Within G0W0 with spin-orbit coupling, cubic magnesium thioindate [Fd-3m] is found to have a calculated energy band gap of 3.17 eV.

rhombohedral LaNiO$_3$ [R-3c] was studied in r2SCAN+U, where its calculated energy band gap equals 0.00 eV. As measured, it has a band gap of 0 eV (a metal, no gap).

tetragonal Ba$_4$BiNTe [I4mm] was studied in r2SCAN+rVV10, where its calculated energy band gap equals 0.62 eV.

Na2TlAgF6 [R3] was studied in HSE06 hybrid DFT, where its calculated energy band gap equals 2.71 eV.

Within r2SCAN meta-GGA, Ti2O3(OH)2·2H2O [P-1] is found to have a calculated energy band gap of 3.31 eV.

MgZrCu2 [Fm-3m] was studied in r2SCAN meta-GGA, where its calculated energy band gap equals 0.00 eV.

rhombohedral Lu$_2$CI$_2$ [R-3m] was studied in HSE06 hybrid DFT, where its calculated energy band gap equals 1.10 eV.

rhombohedral ZnPtO$_3$ [R-3] was studied in HSE06 hybrid DFT, where its calculated energy band gap equals 3.31 eV.

Within GW (G₀W₀@r2SCAN), Lu2InGa3O9 [P63cm] (start: r²SCAN) is found to have a calculated energy band gap of 4.73 eV.

huanzalaite (magnesium wolframate) was studied in HSE06 hybrid DFT, where its calculated energy band gap equals 4.95 eV. Experimentally, it has a band gap of 4.06 eV (wolframite, direct, optical absorption).

Within HSE06 hybrid DFT, sulvanite-type copper tantalum sulfide is found to have a calculated energy band gap of 2.91 eV. As measured, it has a band gap of 2.75 eV (sulvanite).

Within HSE06 hybrid DFT, orthorhombic P$_5$S [Imm2] is found to have a calculated energy band gap of 2.17 eV.

Within HSE06 hybrid DFT, orthorhombic niobium(V) oxynitride [Pmmn] is found to have a calculated energy band gap of 1.95 eV. Experimentally, NbON (P21/c) has an optical gap of 2.1 eV (at an unstated temperature, on a film).

Na2Sr2Ti4VSi2O16(PO4) [Pc] was studied in GW (G₀W₀@r2SCAN), where its calculated energy band gap equals 5.52 eV.

PbSnS2 [Pmc21] was studied in HSE06 hybrid DFT, where its calculated energy band gap equals 1.18 eV. Experiment gives PbSnS2 (Pnma) an optical gap of 1.05 eV.

scheelite-type strontium molybdate(VI) [I4$_1$/a] was studied in HSE06 hybrid DFT, where its calculated energy band gap equals 5.25 eV.

Within r2SCAN+rVV10, orthorhombic Te$_2$SO$_7$ [Pmn2$_1$] is found to have a calculated energy band gap of 4.07 eV.

hexagonal sodium lithium sulfate [P6$_3$] was studied in r2SCAN meta-GGA, where its calculated energy band gap equals 5.58 eV.

orthorhombic titanium nitride fluoride [Pmmn] was studied in HSE06 hybrid DFT, where its calculated energy band gap equals 1.71 eV.

tetragonal InCrF$_4$ [P4/mmm] was studied in HSE06 hybrid DFT, where its calculated energy band gap equals 3.99 eV.

Within HSE06 hybrid DFT, tetragonal Ba$_2$MnZn$_2$As$_2$O$_2$ [I4/mmm] is found to have a calculated energy band gap of 0.00 eV.

orthorhombic YFe$_2$Al$_{10}$ [Cmcm] was studied in DFT (PBEsol), where its calculated energy band gap equals 0.00 eV.

monoclinic CoSiP$_3$ [P2$_1$] was studied in HSE06 hybrid DFT, where its calculated energy band gap equals 0.76 eV.

Ca3PN [R-3c] was studied in HSE06 hybrid DFT, where its calculated energy band gap equals 1.90 eV.